Calculated properties

| Compound | Space group | System | Theory | Remark | Result | experiment |
|---|---|---|---|---|---|---|
| In₅N₂P₃ | R3m, No. 160 | - | GGA-PBEsol | - | ΔE_f 0.04 eV/atom | - |
| AgSbSe₂ | P4/mmm, No. 123 | - | SevenNet-l3i5 (machine-learned potential) | - | atomic volume 24.0 Å³ per atom | - |
| PdSi | P2₁3, No. 198 | - | GGA-PBE | - | atomic volume 14.6 Å³ per atom | PdSi (Pnma): volume 14.65 Å³/atom (diffraction) |
| (112̄0) InAlSb₂ surface | R3m, No. 160 | 9.1 Å film | GGA-PBE | - | theoretical band gap 0.86 eV | - |
| TiAl2 | Cmmm | (010) surface, 12.2 Å film | WC | doubtful: it includes the strain energy of another functional's geometry | surface energy 1.72 J m-2 | - |
| Hf₂Ta₂NbC₅ | R3̄m, No. 166 | - | PET-OMAD-S (machine-learned potential) | - | ΔE_f -0.84 eV/atom | - |
| SnSi₄C₅ | P3m1, No. 156 | B_Si (site 3 of 4), 1 in 12 | GGA-PBEsol | - | unit-cell parameter a 3.143 Å; c-axis length 13.02 Å; ⟨d_NN⟩ (dopant site, 4-fold coordination) 1.772 Å; relative change in mean atomic volume -2.318 % | - |
| BaPbSO₆ | F4̄3m, No. 216 | - | MACE-MPA-0 (machine-learned potential) | - | atomic volume 16.8 Å³ per atom | - |
| monoclinic GaAlO₃ | - | neutral Va_O (next to 1 Al and 3 Ga), 30-atom cell | GGA-PBEsol | - | mean outward relaxation of the nearest neighbours around the defect -0.053 Å; maximum change in position of a host atom 0.161 Å | - |
| (1 0 0) CoNiGeSi surface | P2₁, No. 4 | 9.0 Å film | revPBE | - | average DOS within approximately ±0.2 eV of the Fermi level 0.528 states/eV per atom | - |
| HfSSe | P3m1, No. 156 | - | PBE+D3(BJ) | - | unit-cell parameter a 3.664 Å; c-axis length 23.66 Å | - |
| (1 0 0) GaBi surface | P4/nmm, No. 129 | 11.7 Å film | BLYP | doubtful: it includes the strain energy of another functional's geometry | surface energy 0.18 J m-2 | - |
| SrSi | Cmcm, No. 63 | - | PBE+D4 | doubtful | mean Fermi speed 3.501 10⁵ m/s | - |
| Ba6SiGeI4 | Fdd2 | - | SevenNet-0 (machine-learned potential) | - | B_0 25 GPa | - |
| Pt₄SiGe₃ | Pm, No. 6 | - | WC | - | average DOS within approximately ±0.4 eV of the Fermi level 0.273 states/eV per atom | - |
| CoCl₂ | - | Li_Co in a sheet, 14.3% Li | GGA-PBEsol | - | distance between the outermost atomic planes 2.814 Å; ⟨d_NN⟩ (dopant site, 6-fold coordination) 2.466 Å; relative change in area per atom -0.652 % | - |
| (101̄0) Mg₆SeTe₅ surface | P3̄m1, No. 164 | 10.7 Å film | GGA-PBEsol | doubtful: the gap is so narrow that the bands may be crossed or inverted | theoretical band gap 0.11 eV | - |
| GaTaTe4 | P2/m | sheet, 2 layers | PBE+D3(BJ) | - | average nearest-neighbor distance 2.775 Å; distance between the outermost atomic planes 10.03 Å; mean interlayer distance 6.573 Å | - |
| C | - | Si substituting for C in a sheet, under +3.2% of biaxial strain in its plane, 1 in 32 | LDA | - | theoretical largest gap near E_F 0.208 eV; theoretical highest occupied to lowest unoccupied eigenvalue gap 0.208 eV | - |
| CoCu2Ti | P4mm | (110) surface, 6.4 Å film | r²SCAN | doubtful | average DOS within approximately ±0.2 eV of the Fermi level 0.462 states/eV per atom | - |
| (112̄0) HfZr₃ surface | P6̄m2, No. 187 | 4.8 Å film | GGA-PBE | - | average DOS within approximately ±0.2 eV of the Fermi level 1.522 states/eV per atom | - |
| YSc₂InN₄ | I4/mmm, No. 139 | neutral Va_N (next to 1 In, 4 Sc and 1 Y), 32-atom cell | HSE | doubtful | total spin moment m_s of the cell 0.241 Bohr magnetons; maximum atom-resolved spin moment 0.017 Bohr magnetons | - |
| hcp Ag | P63/mmc | (0001) surface, 9.6 Å film | GGA-PBEsol | - | electron work function 4.61 eV | Ag (Fm-3m): work function 4.52 eV |
| (1 1 1) L12 HfRh₃ surface | - | 9.1 Å film | optB88-vdW | - | electron work function 4.88 eV | - |
| (1 1 0) elpasolite Cs₂NaInCl₆ surface | - | 7.4 Å film | r²SCAN | - | surface energy 0.23 J m-2 | - |
| (101̄0) B₆N₃As₂P surface | P31m, No. 157 | 13.4 Å film | GGA-PBE | - | ionization energy 4.21 eV | - |
| NbOBrI | C2, No. 5 | free-standing 2D crystal, 1 layer | PBE+D2 | - | EA 4.74 eV | - |
| YScAlN₃ | P3m1, No. 156 | neutral Liᵢ, 24-atom cell | LDA | - | maximum change in position of a host atom 0.220 Å | - |
| InGaAlAs₃ | Imm2, No. 44 | - | PET-OMat-S (machine-learned potential) | without LO-TO splitting | highest phonon wavenumber at q = 0 (without LO–TO splitting) 348 cm-1 | - |
| (1 0 0) Mg₃SSe₂ surface | I4̄m2, No. 119 | 8.3 Å film | GGA-PBEsol | - | EA 3.44 eV | - |
| MoRu | P-6m2 | (11-20) surface, 8.2 Å film | GGA-PBEsol | - | average DOS within approximately ±0.2 eV of the Fermi level 1.021 states/eV per atom | - |
| Hf₂TiSnS₈ | Pm, No. 6 | free-standing 2D crystal, 2 layers | LDA | doubtful | EA 6.13 eV | - |